Computed values

PBE run on ordered TaAs0.5P0.5 [Imm2, no. 44], +3% uniaxial strain along [010] finished: longest distance from As to its first shell of neighbours = 2.638 Å, mean transverse strain = -1.038 %
PET-OMAD-S (machine-learned potential) run on AsIn3NP [P3m1, no. 156], +4.5% biaxial strain in the (0001) plane, other dimensions held finished: energy relative to the unstrained cell = 40.83 meV/atom, mean in-plane stress, positive in tension = 5.808 GPa
r2SCAN run on ZnSnO3 [R32] finished: energy of formation = -1.72 eV per atom
LDA run on CaGa2P2 [P63/mmc], at 3 GPa finished: volume = 19.3 Å³ per atom
PBE run on BaAg2Se2 [P-3m1] finished: density = 6.210 g/cm³, mean distance to the nearest neighbour = 2.878 Å, lattice constant a = 4.584 Å, lattice constant c = 7.508 Å, mean distance from the Se site to its 7 nearest neighbours = 2.995 Å
SevenNet-l3i5 (machine-learned potential) run on Nd2NiO4 [I4/mmm, no. 139] (remark: not the ground state) finished: volume = 13.2 Å³ per atom [experimental value: volume 12.96 Å³/atom (diffraction)]
LAK run on Ag3Se2Tl [C2/m, no. 12], -0.8% biaxial strain in the (001) plane finished: calculated band gap = 0.86 eV
PBEsol run on Mg2OS [P4/mmm, no. 123], +1% biaxial strain in the (001) plane finished: volume = 14.0 Å³ per atom
LDA run on ordered Hg0.25Zn0.75S [P3m1, no. 156], +1.5% biaxial strain in the (0001) plane, other dimensions held finished: hole mass (harmonic mean over directions) = 0.341 m_e
PBE run on BiLaO6Sc2 [I-42m, no. 121] finished: lattice constant a = 5.728 Å, lattice constant c = 8.170 Å, density = 6.614 g/cm³, mean distance to the nearest neighbour = 2.160 Å
MACE-MPA-0 (machine-learned potential) run on Bi4IKO6 [P6/mmm, no. 191] (remark: without LO-TO splitting) finished: top optical phonon = 583 cm⁻¹
PET-OMAD-S (machine-learned potential) run on AsHSr2 [P4/mmm, no. 123], -2% biaxial strain in the (001) plane finished: volume = 24.6 Å³ per atom
AM05 run on InN3Sc2 [Immm, no. 71], at 6 GPa finished: calculated band gap = 1.08 eV
r2SCAN run on Cs2I6Sn [Fm-3m, no. 225], -2% uniaxial strain along [001] (remark: without LO-TO splitting) finished: top optical phonon = 161 cm⁻¹
PBEsol run on ordered Sn0.5Ge0.5 [P3m1, no. 156], -3.6% uniaxial strain along [0001] finished: mean transverse strain = 0.899 %
PBE run on PtS4Ta [P2/m, no. 10] (remark: doubtful: it includes the strain energy of another functional's geometry) finished: energy of formation = -0.64 eV per atom